Calculated properties

WC gives cobalt aluminide (Pm$\bar{3}$m) (lattice fixed to that of RuAl) a net magnetic moment μ of 0.00 μB/atom.
PBE predicts that scandium tantalate (Cmc2$_{1}$) (biaxially strained by +0.8% in the (100) plane) has a maximum first-shell O–neighbour separation r$_{max}$ of 2.251 Å and an out-of-plane strain normal to (100) of -0.518 %.
r2SCAN gives InGaAlAs$_{3}$ (P3m1) a computed band gap of 0.62 eV.
PBEsol gives Al$_{8}$BSi$_{5}$ (R$\bar{3}$m) a computed band gap of 0.00 eV.
rigid-ion Morse (force field) gives tetragonal perovskite barium titanate (+1% axial strain along [001] at fixed cross-section) (remark: doubtful; without LO-TO splitting) a highest-frequency Γ mode without LO–TO splitting of 637 1/cm. As measured, unstrained BaTiO3 (P4mm) has a highest zone-centre phonon of 519 cm⁻¹ (polycrystal, Raman).
LDA gives scandium aluminate (R32) a bulk elastic modulus of 226 GPa. Experiment gives ScAlO3 (orthorhombic perovskite, Pnma) a bulk modulus of 232 GPa (298 K).
LDA gives GeSc$_{2}$Se$_{2}$Te$_{2}$ (Imm2) (biaxially strained by -3% in the (001) plane) (remark: doubtful) a maximum first-shell Te–neighbour separation r$_{max}$ of 2.939 Å.
PBEsol gives Zr3O (P6322) a N(E) within ~0.2 eV of E$_{F}$ of 0.703 states/eV per atom.
PET-OMAD-S+D3(BJ) (machine-learned potential) predicts that La3Ti2N3O4 (I-4m2) has a volume per atom of 12.9 Å³ per atom.
r2SCAN+rVV10 predicts that Mg$_{2}$Cd$_{3}$O$_{5}$ (Imm2) has a computed smallest valence-to-conduction band gap at the same k-point of 1.052 eV.
GW (G0W0@PBE) gives In2GaAl3N6 (P3m1) a computed band gap of 1.91 eV.
PBE predicts that a sheet of Mg2SnSe6S has a computed smallest valence-to-conduction band gap at the same k-point of 1.671 eV.